At the GFN1-xTB (tight binding) level, cobalt disilicide (CoSi2) [I4/mcm] (at 1.5 GPa) shows a volume of 12.9 Å³/atom. Experimentally, CoSi2 (Fm-3m) at ambient pressure has a volume of 12.87 Å³/atom (diffraction).
At the r2SCAN meta-GGA level, Rb2CrBr4 [I4/mmm] (on the lattice of Rb2CrCl4) shows a D(E) averaged from about 0.2 eV below to about 0.2 eV above EF of 0.126 states/eV per atom, a spin polarisation in the vicinity of the Fermi level of 100 % and a maximum site-projected spin moment of 3.674 μ_B.